Simulation summary

Calculations on Li2ClI in I-42d with PBEsol yield a static dielectric constant ε0 of 5.2.
Calculations on cupric selenite in #2 with CHGNet 0.3.0+D3(BJ) (machine-learned potential) (remark: not the ground state) yield a volume of 13.7 A^3/atom. In experiments on CuSeO3 (P21/c), the volume is 13.36 Å³/atom (diffraction).
Calculations on corundum-type divanadium trioxide in #167 (+2.4% uniaxial strain along [0001]) with PBEsol yield an electronic density of states near the Fermi level (within about 0.2 eV) of 0.325 states/eV per atom and a maximum spin magnetic moment on a single atom of 0.868 μB. When unstrained V2O3 (R-3c) is measured, the ordered moment is 1.2 μB (for V).
Calculations on Ba2Mg3Ga in #166 with r2SCAN yield an electronic density of states near the Fermi level (within about 0.2 eV) of 0.808 states/eV per atom, an intraband plasma frequency ωp (isotropic average) of 3.382 eV, a Drude plasma frequency for light polarized in the basal plane of 3.249 eV, an intraband plasma frequency ωp (E ∥ c) of 3.635 eV, a product of resistivity and electron mean free path, averaged over directions of 18.79 10⁻¹⁶ Ω m² and a basal-plane ρλ of 20.49 10⁻¹⁶ Ω m².
Calculations on NbSe2IBr in #2 with v2-sregTM yield a calculated energy band gap of 1.07 eV.
With M11, we obtain for AuBO2 in #9 a calculated lowest direct bandgap of 7.774 eV.
With r2SCAN, we obtain for SrNiRuGe2 in #119 (-1.5% biaxial strain in the (001) plane) a lowest Γ-point phonon frequency excluding acoustic modes (imaginary reported as negative) of 129.6 cm-1.
Calculations on InGa3As2Sb2 in #38 with PET-MAD-S 1.6 (machine-learned potential) yield a volume of 27.3 A^3/atom.
With r2SCAN, we obtain for AgSn4 in #68 a volume of 25.7 A^3/atom.
With HSE06, we obtain for rocksalt scandium monosulphide in #225 a volume of 17.4 A^3/atom. Measurements on it find a volume of 17.23 Å³/atom (diffraction).
Calculations on orthorhombic zinc germanium dinitride with r2SCAN+D3(BJ)-ATM yield an average electronic part of the relative permittivity of 5.516 and a zero-frequency electronic refractive index (directional average) of 2.349. In experiments on ZnGeN2 (Pna21), the refractive index is 2.46 (film, at 632.8 nm, along c, ellipsometry).
Calculations on K2MgZrS4 in P2/m with PET-MAD-S 1.6 (machine-learned potential) yield a lowest Γ-point phonon frequency excluding acoustic modes (imaginary reported as negative) of 88.89 cm-1.
With HSE06, we obtain for LaCO3F in #189 (+2.4% shear strain between [0001] and [11-20]) a calculated energy band gap of 6.84 eV.
Calculations on RuNi3Al4 in #123 with r2SCAN yield an electronic density of states near the Fermi level (within about 0.2 eV) of 0.433 states/eV per atom.
Calculations on TaWCN in #25 with PBEsol (remark: without LO-TO splitting) yield a maximum zone-center phonon frequency (no LO-TO splitting) of 686 cm-1.
Calculations on LiScAgGa in #119 with r2SCAN yield a unit-cell parameter a of 4.533 Å, a unit cell dimension c of 6.409 Å, a ρ of 5.788 g cm⁻³, a nearest-neighbor distance averaged over all atoms of 2.775 Å and an average distance from Ga to its 8 nearest neighbors of 2.775 Å.
Calculations on Ag2ZnSiS2Se2 in C2 with DD-RSH-CAM yield a calculated lowest direct bandgap of 2.366 eV.
Calculations on SrNiP in #187 with r2SCAN yield a ρ of 4.946 g cm⁻³, a nearest-neighbor distance averaged over all atoms of 2.564 Å, a unit-cell parameter a of 3.899 Å, a unit cell dimension c of 4.520 Å and a Ni-site bond length averaged over the 3 nearest neighbours of 2.251 Å.
With r2SCAN, we obtain for Mg2SiGeSe6 in #146 a volume of 21.9 A^3/atom.
Calculations on VNO2F6 in #65 with r2SCAN+D3(BJ)-ATM (remark: without LO-TO splitting) yield a maximum zone-center phonon frequency (no LO-TO splitting) of 2452 cm-1.
Calculations on CaGa2Se4 in I422 with PBEsol yield a bulk modulus of 37 GPa.
Calculations on Nb2CrMn in #225 (-1% uniaxial strain along [001]) with PBEsol yield a lowest Γ-point phonon frequency excluding acoustic modes (imaginary reported as negative) of 236.2 cm-1.
Calculations on Sr2ZnO3 in Imm2 with r2SCANh yield a calculated lowest direct bandgap of 3.432 eV.
With r2SCAN+D3(BJ), we obtain for gamma-zinc(II) chloride a calculated energy band gap of 4.49 eV.